Calculated properties

Compound & Space group & Case & Method & Remark & Result & measured \\
\hline
tetragonal In₂Sc₃N₅ & I4/mmm & +1% (001) biaxial strain & PBEsol & - & energy relative to the unstrained structure 2.509 meV/atom; average in-plane stress (σxx + σyy)/2 (tensile > 0) 3.565 GPa & - \\
RbCaHfNbO6 & F-43m & - & MACE-MPA-0 (machine-learned potential) & - & lowest zone-centre optic mode frequency (negative when imaginary) -171.3 cm^-1 & - \\
HfVCN & R3m & - & PET-OMat-S (machine-learned potential) & - & B0 247 GPa & - \\
tetragonal NbHfBa₂O₆ & P4/mmm & - & LAK & - & density of states N(E) averaged over approximately EF ± 0.2 eV 0.238 states/eV per atom & - \\
In₂Te₃ & - & two-dimensional crystal, biaxially strained in plane by +2% & PBEsol & doubtful & density of states N(E) averaged over approximately EF ± 0.2 eV 0.419 states/eV per atom; energy relative to the unstrained structure 5.817 meV/atom & - \\
rhombohedral ScCsCl₄ & R3̄m & - & PBEsol & - & C11 33.16 GPa; C12 36.54 GPa; C13 21.43 GPa; C33 39.70 GPa; C44 18.22 GPa & - \\
trigonal In₂AuCo₂ & P3m1 & - & rev-vdW-DF2 & doubtful: it includes the strain energy of another functional's geometry & formation energy per atom 0.11 eV atom⁻¹ & - \\
WC-type TaAs & - & -1.5% (0001) biaxial strain & rSCAN & - & density of states N(E) averaged over approximately EF ± 0.2 eV 0.123 states/eV per atom; energy relative to the unstrained structure 6.596 meV/atom; average in-plane stress (σxx + σyy)/2 (tensile > 0) -4.098 GPa & - \\
hexagonal Co₃Hf₃GeSi₂ & P6̄ & - & SevenNet-l3i5 (machine-learned potential) & - & B0 177 GPa & - \\
trigonal Al₅BN₆ & P3m1 & at a pressure of 7.5 GPa & MACE-MPA-0 (machine-learned potential) & - & cell volume per atom 9.6 Å3/atom & - \\
gamma-Si3N4 & Fd-3m & - & LAK & - & cell volume per atom 8.3 Å3/atom & Si3N4 (P63/m): volume 10.39 Å³/atom (150 K, diffraction) \\
trigonal PtHfS₄ & P3m1 & - & r²SCAN+D3(BJ) & - & C33 35.93 GPa; C44 9.54 GPa; νH 0.247 & - \\
tetragonal Pb₂MnCa & I4/mmm & lattice fixed to that of SrMnPb₂ & PBEsol & - & density of states N(E) averaged over approximately EF ± 0.2 eV 0.758 states/eV per atom; spin polarization near the Fermi level -15.46 %; maximum spin magnetic moment on a single atom 3.967 μB & - \\
tetragonal GeO₂ & P4₁2₁2 & at a pressure of 6 GPa & PBE & - & computed minimum vertical band gap 2.765 eV & GeO2 (rutile, P42/mnm) at ambient pressure: band gap 4.68 eV (10 K, optical absorption) \\
YNi2B2C & I4/mmm & at 5 GPa & SevenNet-0 (machine-learned potential) & - & cell volume per atom 10.6 Å3/atom & - \\
fluorite-type LuH2 & Fm-3m & - & r2SCAN & - & density of states N(E) averaged over approximately EF ± 0.2 eV 0.182 states/eV per atom; ⟨vF⟩ 7.667 10⁵ m/s & - \\
tetragonal AlGaSb₂ & P4̄m2 & -1% (001) biaxial strain & PBE & - & computed Eg 0.36 eV & - \\
monoclinic GeSi₂N₄ & Pm & at a pressure of 10 GPa & revPBE+D3 & - & CBM effective mass 0.54 mₑ & - \\
tetragonal Pb₄HgNi & I422 & - & rSCAN & - & cell volume per atom 25.3 Å3/atom & - \\
cubic ScCuCs₂I₆ & Fm3̄m & - & PBE & - & computed minimum vertical band gap 1.749 eV & - \\
Li2TeO3 & Cc & -0.5% biaxial strain in the (100) plane & LDA & - & cell volume per atom 11.7 Å3/atom & unstrained Li2TeO3 (C2/m): volume 27.53 Å³/atom (diffraction) \\
trigonal ZnHgSe₂ & P3m1 & under uniaxial strain of +2% in the [0001] direction & LDA & - & computed Eg 0.00 eV & - \\
rhombohedral Al₂NP & R3m & - & PBEsol & - & cell volume per atom 14.9 Å3/atom & - \\
Co3Fe & Pm-3m & - & r²SCAN+rVV10 & - & net magnetic moment μ 2.00 Bohr magnetons per atom & - \\